Computed values

| formula | symmetry | expt. | functional | total magnetic moment per atom [μB per atom] |
|---|---|---|---|---|
| PtMgGd | P-62m, no. 189 | saturation moment per atom = 2.407 μB (saturation magnetization) | r²SCAN | 2.52 |
| AlCr3C | Pm-3m, no. 221 | - | r²SCAN | 1.40 |